Calculated properties

At the evGW0@PBEsol level, Al2B3P4As in R3m shows a calculated max. energy gap near EF of 1.135 eV and a calculated electronic gap between occupied and empty levels of 1.135 eV. At the r2SCAN level, orthorhombic ordered Cs0.5K0.5S in Imm2 shows a Voigt–Reuss–Hill shear modulus of 3.83 GPa, an E_Hill of 10.49 GPa, a Poisson's ratio (Hill) of 0.370, a polycrystalline longitudinal sound velocity of 2.714 km/s, an aggregate shear-wave velocity VS of 1.232 km/s and a θD from the mean sound velocity of 122.1 K. At the PBEsol level, P on the O site (site 3 of 3) in monoclinic NaCr3O8 in C2/m (sublattice concentration 1/24) shows a M_tot per cell of 10 Bohr magnetons and a maximum local spin moment of 2.159 Bohr magnetons. According to HSE06, fergusonite YNbO4 in C2/c has a calculated max. energy gap near EF of 5.280 eV and a calculated electronic gap between occupied and empty levels of 5.280 eV. In experiments on it, the band gap is 4.4 eV (transmittance). At the r2SCAN level, K2AgAuTe2 in P-6m2 shows a lattice constant a of 4.748 Å, a c-axis length of 9.709 Å, a crystal density of 5.591 g/cm^3, an avg. NN distance rNN of 3.048 Å and a smallest interatomic separation of 2.741 Å. At the r2SCAN level, an orthorhombic Ag6ZnSn2(110) slab in Immm (5.7 Å slab) shows an E_vac − EF of 4.43 eV. According to LDA, Co substituting for Ga in zinc-blende GaP in F-43m (1 in 27) (remark: doubtful) has a M_tot per cell of 0.250 Bohr magnetons and a maximum local spin moment of 0.172 Bohr magnetons. According to HSE06, the (001) surface of Nb2Sn3 in Cmce (14.2 Å film) (remark: doubtful: it includes the strain energy of another functional's geometry) has a specific surface energy of 1.49 J m⁻². According to r2SCAN, the (100) surface of RbSrSb in P4/nmm (8.4 Å film) has a VBM depth below vacuum of 3.32 eV. According to r2SCAN+rVV10, Cu on the Pt site in tetragonal CaPt2O4 in P42/mmc (sublattice concentration 1/8) has a DOS near EF (about ±0.4 eV) of 0.570 states/eV per atom. At the PBEsol level, rhombohedral Sc4Ir2Si in R-3m (remark: without LO-TO splitting) shows a top zone-centre optical mode of 311 1/cm. At the rVV10 level, P on the Se site (site 1 of 5) in monoclinic ordered NbMoS1.5Se2.5 in Cm (sublattice concentration 1/15) shows a DOS near EF (about ±0.4 eV) of 0.494 states/eV per atom. At the LDA level, a neutral Sb-on-As antisite in In4AsSb3 in I-42m (32-atom cell) shows a calculated electronic gap between occupied and empty levels of 0.000 eV. At the r2SCAN level, a nanosheet of orthorhombic MnTeMoO6 in P21212 (2-layer slab) (remark: not the ground state) shows an EA of 4.87 eV. According to HSE06, Ru on the Co site in tetragonal CoPd2Al3 in P4/mmm (sublattice concentration 1/4) (remark: doubtful: it relaxed to a cell whose proportions differ from the given one's by over 8%) has a substitution energy E_sub of -0.72 eV. At the LDA level, In on the Ga site (site 2 of 2) in tetragonal ordered Ga0.625Al0.375As in P-4m2 (sublattice concentration 1/20) shows a calculated max. energy gap near EF of 0.724 eV and a calculated electronic gap between occupied and empty levels of 0.724 eV. At the HSE06 level, the (100) surface of LaY4P5 in Immm (8.0 Å film) shows a calculated lowest direct band-gap energy E_dir of 0.444 eV. At the HISS level, a hexagonal Ti4AlGeN2(11-20) slab in P-6m2 (4.5 Å slab) (remark: doubtful: it includes the strain energy of another functional's geometry) shows a specific surface energy of 2.20 J m⁻². At the HSE06 level, orthorhombic Ir2NiCu2Al5 in Amm2 shows a calculated band gap Eg of 0.00 eV. At the GW (G0W0 from HSE06) level, As substituting for N in YTiNO2 in I212121 (1 in 8) shows a calculated max. energy gap near EF of 2.227 eV and a calculated electronic gap between occupied and empty levels of 2.227 eV. According to BEEF-vdW, trigonal SrZn2F6 in P-31m has an electron band mass of 0.54 mₑ. According to HSE06, the (100) surface of KBH4 in P42/nmc (9.3 Å film) has a geometric slab thickness excluding atomic radii of 8.874 Å and a smallest interatomic separation of 1.221 Å. At the rSCAN level, Sc on the Li site in alpha-Li2O (sublattice concentration 1/32) (remark: doubtful: it includes the strain energy of another functional's geometry) shows a substitution energy E_sub of 4.23 eV. At the r2SCAN level, Si on the Ga site (4-fold site) in triclinic In4Ga2N5As in P1 (sublattice concentration 1/4) shows a lattice constant a of 3.522 Å, a lattice constant b of 5.825 Å, a c-axis length of 9.354 Å, a doped-site bond distance d_avg, averaged over the 4 nearest neighbours of 1.840 Å and a relative variation of the volume per atom of -0.658 %. According to PBEsol, a neutral native Si interstitial in monoclinic Hf2ZrNi4Si4 in C2/m (33-atom host supercell) has a DOS near EF (about ±0.4 eV) of 0.408 states/eV per atom. At the HSEsol level, a hexagonal ScV2B6(10-10) slab in P6/mmm (13.6 Å slab) shows a calculated band gap Eg of 0.00 eV. At the PET-OMAD-S (machine-learned potential) level, monoclinic ordered MgSe0.4S0.4Te0.2 in Cm shows a heat of formation of -1.23 eV/atom. According to r2SCAN+rVV10, YScCSe in R3m has a heat of formation of -1.38 eV/atom. According to r2SCAN, rhombohedral MgPd5 in R32 has a DOS near EF (about ±0.4 eV) of 1.219 states/eV per atom. According to HSE06, Re on the In site in zinc-blende InN (sublattice concentration 1/16) (remark: doubtful: it includes the strain energy of another functional's geometry) has a substitution energy E_sub of 2.47 eV. At the HISS level, an orthorhombic CaAg2Sn(001) slab in Pmmn (10.6 Å slab) (remark: doubtful: it includes the strain energy of another functional's geometry) shows a specific surface energy of 0.64 J m⁻². At the PBEsol+D3(BJ) level, K2SBr5Cl in I4mm shows a calculated band gap Eg of 0.85 eV.